Formula & Symmetry & System & Functional & Result & experiment \\
\hline
Hf2Pt3S7Se3 & Cm & nanosheet, 1L & r2SCAN+D3(BJ) & cleaving energy 0.3 J m⁻² & - \\
AgAlO2 & I-42d & - & r2SCAN meta-GGA & V/N 13 Å3/atom & AgAlO2 (P63/mmc): volume 11.09 Å³/atom (diffraction) \\
CaP4 & P2_1/c & - & r2SCAN meta-GGA & V/N 23 Å3/atom & - \\
Pb3SnSSe3 & Cm & (010)-oriented surface, film 8.5 angstroms in thickness & HSE06 hybrid DFT & conduction band minimum below the vacuum level 3.2 eV & - \\